DFT results

With HSE06 hybrid DFT, we obtain for ordered AgCaSb$_{0.5}$As$_{0.5}$ (space group Pmm2, orthorhombic) a computed band gap of 0.00 eV.
With DFT (PBEsol), we obtain for DyTaO4 (space group P2/c) (+1% biaxial strain in the (010) plane) (remark: doubtful: the gap is so narrow that the bands may be crossed or inverted) a computed band gap of 0.13 eV.
With PBE0, we obtain for ordered Ge$_{0.125}$Si$_{0.875}$ (space group Amm2, orthorhombic) ((100) in-plane biaxial strain of +1%) a computed band gap of 1.73 eV.
Calculations on pyrite-type NiSe$_2$ (at the lattice parameters of CuSe$_2$) with DFT-LDA yield a computed band gap of 0.00 eV.
Calculations on SnAl2HfO6 (space group P4/mmm) with RPBE yield a computed band gap of 1.60 eV.
With HSE06 hybrid DFT, we obtain for ordered GaP$_{0.25}$As$_{0.75}$ (space group R3m, rhombohedral) a computed band gap of 1.64 eV. Experiment gives GaP0.25As0.75 (alloy, F-43m) a band gap of 1.72 eV (film, photoluminescence).
With DFT (PBEsol), we obtain for alpha-Nb$_2$C (space group Pnma, orthorhombic) ([010] axis strained by +1.6%, remaining dimensions unchanged) a computed band gap of 0.00 eV. In experiments on unstrained NbC0.5 (alloy, orthorhombic), the band gap is 0 eV (a metal, no gap).
With HSE06@PBE, we obtain for ordered Zn$_{0.5}$Cd$_{0.5}$Ga$_{0.5}$Al$_{1.5}$O$_4$ (space group R3m, rhombohedral) ((0001) in-plane biaxial strain of +0.75%) a computed band gap of 4.52 eV.
With DFT (PBE), we obtain for 1T-HfSe2 (space group P-3m1) (+3.6% shear strain between [11-20] and [0001]) a computed band gap of 0.17 eV. Measurements on unstrained HfSe2 (P-3m1) find a band gap of 1.31 eV (20 K, transmittance and thermoreflectance).
Calculations on GeSi9 (space group I-4) (-2.4% biaxial strain in the (001) plane) with GW (G₀W₀@PBE) yield a computed band gap of 0.75 eV.
Calculations on t-HfO$_2$ ((001) in-plane biaxial strain of +0.5%) with GW (G₀W₀@LDA) yield a computed band gap of 6.44 eV. As measured, unstrained HfO2 (P21/c) has a band gap of 5.9 eV.
With GW (G₀W₀@LDA), we obtain for RbHgF$_3$ (space group Pm-3m, cubic) ((001) in-plane biaxial strain of +3%) a computed band gap of 2.40 eV.
Calculations on ordered HgSe$_{0.5}$Te$_{0.5}$ (space group P3m1, trigonal) with PW91 yield a computed band gap of 0.00 eV.
With DFT-LDA, we obtain for ordered AlP$_{0.5}$As$_{0.5}$ (space group R3m, rhombohedral) ((0001) in-plane biaxial strain of +1.2%) a computed band gap of 1.29 eV.
With revTPSS, we obtain for MoO2 (space group Fd-3m) a computed band gap of 0.00 eV.
With PBE+D3, we obtain for AgAsBr$_4$ (space group C2/m, monoclinic) a computed band gap of 1.07 eV.
With HSE06 hybrid DFT, we obtain for TiOF$_2$ (space group P4/mmm, tetragonal) (at 3 GPa) a computed band gap of 3.95 eV. In experiments on TiOF2 (cubic, Pm-3m) at ambient pressure, the band gap is 2.97 eV (powder, UV-Vis diffuse reflectance).
With r2SCAN meta-GGA, we obtain for Al$_3$SbAs$_2$ (space group P3m1, trigonal) ([11-20]–[1-100] shear strain: +6.75%) a computed band gap of 0.54 eV.
With RPBE, we obtain for SnZnTe$_2$ (space group R-3m, rhombohedral) (at 2 GPa) a computed band gap of 0.00 eV.
Calculations on MnFePtNi$_9$ (space group P4mm, tetragonal) (under biaxial strain of +2% in the (110) plane, other dimensions fixed) with DFT (PBE) yield a computed band gap of 0.00 eV.
With HSE06 hybrid DFT, we obtain for ordered MgSn$_{0.5}$Si$_{0.5}$O$_3$ (space group R3, rhombohedral) (at the lattice parameters of Mg$_2$GeSiO$_6$) a computed band gap of 5.73 eV.
Calculations on antifluorite Mg2Ge (space group Fm-3m) with GW (G₀W₀@PBE) yield a computed band gap of 0.58 eV. Experiment gives it a band gap of 0.54 eV (polycrystal).
With GW (G₀W₀@PBE), we obtain for epsilon-FeSi ((111) in-plane biaxial strain of -1%) a computed band gap of 0.28 eV. In experiments on unstrained FeSi (cubic, P213), the band gap is 0.06 eV (approximate, below 100 K; gap closes at higher temperature).
Calculations on ordered Ge$_{0.75}$Si$_{0.25}$O$_2$ (space group C2/m, monoclinic) with HSE06@PBE yield a computed band gap of 4.29 eV.
With DFT-LDA, we obtain for CdPbSe2 (space group P4mm) (at 4 GPa) a computed band gap of 0.00 eV.
With DFT-LDA, we obtain for InVSe4 (space group Pmn21) a computed band gap of 0.00 eV.
With DFT (PBEsol), we obtain for CeNi$_5$ (space group P6/mmm, hexagonal) (12 GPa, relaxed from P6/mmm) a computed band gap of 0.00 eV. In experiments on CeNi5 (P6/mmm) at ambient pressure, the band gap is 0 eV (a metal, no gap).
With WC, we obtain for Fe3NiB2 (space group Cmcm) (+2% biaxial strain in the (001) plane) a computed band gap of 0.00 eV.
With DFT (PBEsol), we obtain for an ultrathin sheet of ordered Hf$_{0.5}$Zr$_{0.5}$SSe (in-plane strain: +1%, biaxial) a computed band gap of 0.70 eV.
With DFT-LDA, we obtain for calcite-type AlBO$_3$ a computed band gap of 5.69 eV.
With HSE06 hybrid DFT, we obtain for LiCrS$_2$ (space group C2/m, monoclinic) ((001) in-plane biaxial strain of +1.6%) a computed band gap of 2.19 eV.
Calculations on Cd3ZnS4 (space group P-43m) (+4.5% shear strain between [001] and [110]) with DFT (PBEsol) yield a computed band gap of 1.10 eV.